{"formula": "La2AlSi3", "sg": "Imm2", "xc": "r2SCAN", "resistivity ρ at 300 K [μΩ·cm]": 22.5}
{"formula": "L21 YPd2Sn", "xc": "r2SCAN", "resistivity ρ at 300 K [μΩ·cm]": 100.8, "measured": "resistivity = 70.45 μΩ cm (polycrystal, 300 K, ac van der Pauw four-probe)"}
{"formula": "ThCoIn5", "sg": "No. 123", "xc": "PBEsol", "resistivity ρ at 300 K [μΩ·cm]": 17.4}
{"formula": "CaPtH2", "sg": "No. 123", "xc": "r2SCAN", "resistivity ρ at 300 K [μΩ·cm]": 8.2}
{"formula": "rock-salt YAs", "sg": "No. 225", "xc": "r2SCAN", "resistivity ρ at 300 K [μΩ·cm]": 35.6}
{"formula": "YPt3H", "sg": "No. 194", "xc": "r2SCAN", "resistivity ρ at 300 K [μΩ·cm]": 22.9}
{"formula": "Cu2Be", "sg": "I4/mmm", "xc": "r2SCAN", "resistivity ρ at 300 K [μΩ·cm]": 4.1}
{"formula": "NbNi3", "sg": "No. 194", "xc": "PBEsol", "resistivity ρ at 300 K [μΩ·cm]": 25.2}
{"formula": "KBaAu2Sb2", "sg": "No. 164", "xc": "r2SCAN", "resistivity ρ at 300 K [μΩ·cm]": 22.0}
{"formula": "HfCuSiAs", "sg": "No. 129", "xc": "r2SCAN", "resistivity ρ at 300 K [μΩ·cm]": 16.3}
{"formula": "KMg2In4", "sg": "No. 123", "xc": "PBEsol", "resistivity ρ at 300 K [μΩ·cm]": 12.9}
{"formula": "SrPtSb", "sg": "P-6m2", "xc": "r2SCAN", "resistivity ρ at 300 K [μΩ·cm]": 25.8}
{"formula": "ScTaTcIr", "sg": "No. 216", "xc": "r2SCAN", "resistivity ρ at 300 K [μΩ·cm]": 8.4}
{"formula": "B1 ZrC", "xc": "r2SCAN", "resistivity ρ at 300 K [μΩ·cm]": 18.2, "measured": "resistivity = 42 μΩ cm (298 K)"}
{"formula": "LaIr2", "sg": "Fd-3m", "xc": "r2SCAN", "resistivity ρ at 300 K [μΩ·cm]": 53.8}
{"formula": "MgTi4C2S", "sg": "No. 187", "xc": "r2SCAN", "resistivity ρ at 300 K [μΩ·cm]": 24.8}
{"formula": "Th2Au", "sg": "No. 140", "xc": "r2SCAN", "resistivity ρ at 300 K [μΩ·cm]": 63.0}
{"formula": "SrPdP", "sg": "P-6m2", "xc": "PBEsol", "resistivity ρ at 300 K [μΩ·cm]": 21.7}
{"formula": "Sr3Cu4", "sg": "R-3m", "xc": "r2SCAN", "resistivity ρ at 300 K [μΩ·cm]": 11.4}
{"formula": "Li2Pd3Cu2", "sg": "No. 164", "xc": "r2SCAN", "resistivity ρ at 300 K [μΩ·cm]": 4.2}
{"formula": "TiPd3", "sg": "No. 139", "xc": "r2SCAN", "resistivity ρ at 300 K [μΩ·cm]": 14.3}
{"formula": "LiMgPtSb", "sg": "No. 216", "xc": "r2SCAN", "resistivity ρ at 300 K [μΩ·cm]": 41.9}
{"formula": "SrNiSi3", "sg": "No. 107", "xc": "PBEsol", "resistivity ρ at 300 K [μΩ·cm]": 17.8}
{"formula": "Y2PI2", "sg": "No. 164", "xc": "PBEsol", "resistivity ρ at 300 K [μΩ·cm]": 28.7}
{"formula": "AcGe3", "sg": "P63/mmc", "xc": "r2SCAN", "resistivity ρ at 300 K [μΩ·cm]": 32.2}
{"formula": "ordered ScMgHg0.5Cd1.5", "sg": "No. 160", "xc": "r2SCAN", "resistivity ρ at 300 K [μΩ·cm]": 11.7}
{"formula": "half-Heusler MgCuSn", "xc": "r2SCAN", "resistivity ρ at 300 K [μΩ·cm]": 5.8}
{"formula": "ZnAl", "sg": "No. 129", "xc": "PBEsol", "resistivity ρ at 300 K [μΩ·cm]": 4.0}
{"formula": "Ta3Se2", "sg": "No. 139", "xc": "PBEsol", "resistivity ρ at 300 K [μΩ·cm]": 27.4}
{"formula": "Ir4BeAl3", "sg": "No. 229", "xc": "r2SCAN", "resistivity ρ at 300 K [μΩ·cm]": 1.9}
{"formula": "LiB", "sg": "R-3m", "xc": "r2SCAN", "resistivity ρ at 300 K [μΩ·cm]": 22.7}
{"formula": "Sc2AsSe", "sg": "No. 166", "xc": "r2SCAN", "resistivity ρ at 300 K [μΩ·cm]": 19.0}